DFT results

Formula  Symmetry  Case  measured  Method  Remark  Result
rhombohedral Zn3CdS4  #160  -  Cd0.25Zn0.75S (alloy, P63mc): band gap = 3.2 eV (film, optical absorption)  RS-DDH  -  theoretical widest band gap in the vicinity of the Fermi level 2.935 eV; theoretical energy gap between occupied and unoccupied states 2.935 eV
orthorhombic Mg2PN3  #36  substitutional Fe impurity at the P site (Fe_P), 1-in-6 replacement  undoped Mg2PN3 (Cmc21): band gap = 5.0 eV (powder, diffuse reflectance)  DSH  doubtful: the run may have ended in a false, metastable or unconverged electronic or spin state  theoretical widest band gap in the vicinity of the Fermi level 2.483 eV; theoretical energy gap between occupied and unoccupied states 2.483 eV; total spin magnetic moment of the cell 1 μ_B; largest on-site spin moment 2.191 μ_B
hexagonal Mo3Ni2O8  #186  substitutional Bi impurity at the Ni site (Bi_Ni) (6-fold site), 1-in-4 replacement  undoped Mo3Ni2O8 (polar hexagonal A2Mo3O8 (kamiokite type), P63mc): band gap = 1.7 eV (single crystal, optical transmittance)  HSE06 hybrid DFT  doubtful: the cells may differ in a second way, such as a distortion that only some of them made, so their differences needn't come from the stated change  theoretical widest band gap in the vicinity of the Fermi level 0.750 eV; theoretical energy gap between occupied and unoccupied states 0.141 eV; largest on-site spin moment 1.726 μ_B
Ac2O3  P-3m1  neutral O vacancy (4-fold site), 30-atom cell  -  DSH  -  theoretical widest band gap in the vicinity of the Fermi level 3.761 eV; theoretical energy gap between occupied and unoccupied states 1.897 eV
Si2SSe3  Cm  -  -  HSE06+D3  -  theoretical widest band gap in the vicinity of the Fermi level 3.167 eV; theoretical energy gap between occupied and unoccupied states 3.167 eV
monoclinic Cu2Rb3CsP2  #6  -  -  DD-RSH-CAM  -  theoretical widest band gap in the vicinity of the Fermi level 2.233 eV; theoretical energy gap between occupied and unoccupied states 2.233 eV
rhombohedral TlLaNa2I6  #146  -  -  DFT-LDA  -  theoretical widest band gap in the vicinity of the Fermi level 2.865 eV; theoretical energy gap between occupied and unoccupied states 2.865 eV
CoMnO3  R-3  neutral Mn interstitial, 40-atom cell  -  HSE06 hybrid DFT  -  theoretical widest band gap in the vicinity of the Fermi level 1.158 eV; theoretical energy gap between occupied and unoccupied states 1.158 eV; total spin magnetic moment of the cell 3 μ_B; largest on-site spin moment 3.891 μ_B
ZrTiGe2O8  P2  neutral O vacancy (next to 2 Ge and 1 Zr), 24-atom cell  -  HSE06 hybrid DFT  -  theoretical widest band gap in the vicinity of the Fermi level 3.148 eV; theoretical energy gap between occupied and unoccupied states 3.148 eV
Ca2Al2O5  Ima2  -  -  DD-RSH-CAM  -  theoretical widest band gap in the vicinity of the Fermi level 7.218 eV; theoretical energy gap between occupied and unoccupied states 7.218 eV
orthorhombic AlInPSb  #17  substitutional As impurity at the Sb site (As_Sb), 25% As-doped  -  HSE06 hybrid DFT  -  theoretical widest band gap in the vicinity of the Fermi level 0.885 eV; theoretical energy gap between occupied and unoccupied states 0.885 eV
rhombohedral Ba2NH  #160  substitutional P impurity at the N site (P_N), 1-in-7 replacement  -  B3LYP  -  theoretical widest band gap in the vicinity of the Fermi level 2.741 eV; theoretical energy gap between occupied and unoccupied states 2.741 eV
orthorhombic As2Se5  #43  -  -  r2SCANh  -  theoretical widest band gap in the vicinity of the Fermi level 2.680 eV; theoretical energy gap between occupied and unoccupied states 2.680 eV
Zr2TiSe6  P-3m1  V substituting for Zr, 1 in 8  -  B3LYP  doubtful: the k-mesh, or the interpolation on it, may be too coarse  theoretical widest band gap in the vicinity of the Fermi level 0.515 eV; theoretical energy gap between occupied and unoccupied states 0.515 eV
Sr2CaPbSe4  P2/m  neutral Pb-on-Ca antisite, 32-atom cell  -  SCAN+rVV10  -  theoretical widest band gap in the vicinity of the Fermi level 2.441 eV; theoretical energy gap between occupied and unoccupied states 2.441 eV
orthorhombic TiBaO3  #20  -  TiBaO3 (P4mm): band gap = 3.2 eV  SOGGA  -  theoretical widest band gap in the vicinity of the Fermi level 2.056 eV; theoretical energy gap between occupied and unoccupied states 2.056 eV